Computed values

Calculations on HfTiN (Cmmm) (-3% [010] uniaxial strain) with DFT-LDA yield a calculated E_gap of 0.00 eV.
With DFT (PBE), we obtain for LuSc₃Ga₂Al₂O₁₂ (R3) (+2.4% [0001] uniaxial strain) a calculated minimum direct band gap of 4.172 eV.
Calculations on NbRu2Al (Fm-3m) with DFT (PBE) yield a volume of 14.9 Å³/atom. When NbRu2Al (Fm-3m) is measured, the volume is 14.43 Å³/atom (diffraction).
Calculations on PbGe (F-43m) ((110)-plane biaxial strain: +2.25%) with DFT-LDA yield an electronic density of states near the Fermi level (within about 0.2 eV) of 0.209 states/eV per atom and a mean carrier speed at the Fermi energy of 7.350 10⁵ m/s.
Calculations on rubidium iodide (RbI) (Pm-3m) (at the lattice parameters of CsI) with MS2 (remark: doubtful: the smearing may have much effect on the result) yield a Hill shear modulus of 2.68 GPa, an isotropic Young's modulus in the Voigt–Reuss–Hill (VRH) scheme of 7.08 GPa, a single-crystal elastic constant C11 of 14.66 GPa, a single-crystal elastic constant C12 of 2.66 GPa and an isotropic Poisson ratio (VRH) of 0.323. Measurements on unstrained RbI (Fm-3m) find a Young's modulus of 13 GPa (polycrystal, 298 K). Measurements on unstrained RbI (rock salt, Fm-3m) find a shear modulus of 5.02 GPa (300 K, Hill average of measured single-crystal constants, ultrasonic pulse) and a Poisson's ratio of 0.304 (295 K, Hill average of measured single-crystal constants, ultrasonic pulse).
With SevenNet-0 (machine-learned potential), we obtain for Cd₂SSe (P-6m2) (remark: without LO-TO splitting) an ω_max(Γ) of 215 cm⁻¹.
With r2SCAN meta-GGA, we obtain for La₂NiSiS₆ (P4/mmm) an E_f of -1.32 eV/atom.
With DFT-LDA, we obtain for Li2TaNbO6 (C2) (-1.5% biaxial strain in the (001) plane) a calculated E_gap of 3.60 eV.
With DFT (PBE), we obtain for delta-tungsten mononitride (P-6m2) ((11-20)-plane biaxial strain: -1.5%) an electronic density of states near the Fermi level (within about 0.2 eV) of 0.482 states/eV per atom, a mean carrier speed at the Fermi energy of 7.327 10⁵ m/s, a total energy per atom referenced to zero strain of 11.81 meV atom⁻¹ and a mean biaxial stress (tension positive) of -12.23 GPa.
With r²SCAN+D3(BJ), we obtain for cupric selenide (CuSe) (F-43m) a density of 5.984 g cm⁻³, a nearest-neighbor distance averaged over all atoms of 2.342 Å, a lattice parameter along the a axis of 5.408 Å and a shortest interatomic distance involving Cu of 2.342 Å. Measurements on CuSe (P63/mmc) find a density of 5.99 g/cm³ (298 K).
Calculations on CuGaI₄ (I-4) ((001)-plane biaxial strain: +2.25%) with DFT (PBE) (remark: doubtful) yield a m_h* (harmonic average over directions) of 1.643 m_0.
Calculations on GeSb₂S₄ (R3m) (ε_biax = -2.4% in the (0001) plane, all other strains zero) with rev-vdW-DF2 yield a nearest-neighbor distance averaged over all atoms of 2.636 Å, a min. S–1NN distance of 2.495 Å and a maximum distance from S to its first-shell neighbors of 2.887 Å.
Calculations on delafossite ScAgO₂ (R-3m) with r2SCAN meta-GGA yield a conduction-band effective mass of 0.59 m_0.
With DFT (PBEsol), we obtain for Fe₃TeO₆ (R-3) (at the lattice parameters of Mn₃TeO₆) (remark: doubtful: the cells may be in different spin or electronic states, so their differences needn't come from the stated change) a nearest-neighbor distance averaged over all atoms of 1.992 Å and a mean distance between the iron site and the 6 closest atoms of 2.161 Å.
With HSE06@PBE, we obtain for NaAuBr₂ (R-3m) (under 1 GPa) a calculated minimum direct band gap of 2.054 eV.
Calculations on Pb₂SnNb₃O₉ (P-3m1) (+2% [11-20] uniaxial strain) with PET-OMAD-S (machine-learned potential) yield a volume of 13.2 Å³/atom.